DFT results

* CeCu2Si2 (I4/mmm, #139), no spin: r2SCAN density 6.66 g/cm³, cohesive energy 4.81 eV/atom, states at Fermi level 0.636 per eV per atom
* EuMg2F6 (P4/mmm, #123): r2SCAN (remark: the magnetic order is undecided) largest atomic moment 6.84 μB, magnetisation 0.67 T, lead of parallel spins over the best other order 0.0 meV per magnetic atom
* V2O5 (C2/m, #12), element: Li: r²SCAN+rVV10 mean voltage of filling it with Li 3.80 V, capacity on filling it with Li 72 mAh/g
* GdTaIr2Sb2 (I-42d, #122): r2SCAN volume 21.6 Å³ per atom
* SrHgSi (P6_3/mmc, #194): r²SCAN+rVV10 volume 25.8 Å³ per atom
* GdMoN2S (Cmcm, #63): PBE shear modulus 79 GPa, Young's modulus 194 GPa
* KFe2F6 (Imma, #74): r²SCAN+U density 3.16 g/cm³, energy above competing phases 35 meV/atom
* ordered Mg0.25Zn0.75Ir (P4/mmm, #123): r2SCAN bulk modulus 209 GPa
* Rb2LiNiF6 (C2/m): r²SCAN+U density 4.21 g/cm³, energy above competing phases 8 meV/atom
* LuOsGe (P-62m, #189): r2SCAN largest atomic moment 0.35 μB, magnetisation 0.03 T, size of the spin polarisation at Fermi level 13 %, lead of parallel spins over the best other order 1 meV per magnetic atom
* TiBr2F (P4_2/mmc, #131): r²SCAN+rVV10 density 4.06 g/cm³, energy above competing phases -30 meV/atom, cohesive energy 4.40 eV/atom
* ZnIrF7 (Imma, #74): r2SCAN volume 15.1 Å³ per atom
* BaBe2(PO4)2 (P-3): r2SCAN density 3.48 g/cm³, energy above competing phases -59 meV/atom, cohesive energy 5.94 eV/atom [experiment: BaBe2(PO4)2 (minjiangite, P6/mmm): density 3.49 g/cm³ (single crystal, calculated from X-ray cell)]
* KBaAg4 (P6/mmm, #191): r2SCAN bulk modulus 26 GPa
* Be3Ti5Ta2N9 (R3m, #160): r2SCAN formation energy -1.59 eV per atom
* NbRhP (Pnma, #62): PBE volume 14.4 Å³ per atom
* Cr3TiO6 (P1, #1), gap: HSE06, wavelength: 589, thickness: 500: an independent-particle absorption spectrum (r²SCAN+U, shifted to HSE06's gap) theoretical height of the onset of absorption above the band gap 0.12 eV, spread of the onset of absorption between polarisations 0.12 eV, absorption coefficient at 589 nm 2.67 per μm, limiting solar efficiency of a film 500 nm thick 19.8 %, refractive index at 589 nm 2.74, birefringence at 589 nm 0.476
* Fe2B (Pnnm, #58): PBE volume 10.0 Å³ per atom [experiment: Fe2B (I4/mcm): volume 9.24 Å³/atom (diffraction)]
* Ca2PN3 (Cmce, #64): G0W0 from r²SCAN theoretical excess of the least direct gap over the band gap by G0W0, before the exciton 0.04 eV
* HfPdGa5 (P4/mmm, #123): r2SCAN net magnetic moment 0.00 μB per atom
* Y4Mn3I (I4/mmm): PBE formation energy 0.16 eV per atom
* NpZrB4 (P6/mmm): r2SCAN formation energy -0.80 eV per atom
* IrOs2O6 (P4_2/mnm, #136): PBEsol formation energy -0.97 eV per atom
* 3R-CuScO2: r²SCANh theoretical least direct gap 3.29 eV, density 4.60 g/cm³, energy above competing phases 0 meV/atom [experiment: optical gap 3.88 eV (3-layer polytype, powder, UV-vis absorption spectra)]